| Formula | Symmetry | Functional | Atomic volume [Å³ per atom] | observed |
|---|---|---|---|---|
| claudetite I (arsenic trioxide) | - | r2SCAN0 | 16.2 | volume 15.30 Å³/atom (diffraction) |
| CsSbS$_2$ | P2$_1$/c | optB88-vdW | 32.7 | volume 32.64 Å³/atom (diffraction) |
| EuVO4 | I41/amd | HSE06 | 13.9 | - |
| C15 V$_2$Hf | - | r2SCAN+D3 | 16.3 | volume 16.80 Å³/atom (diffraction) |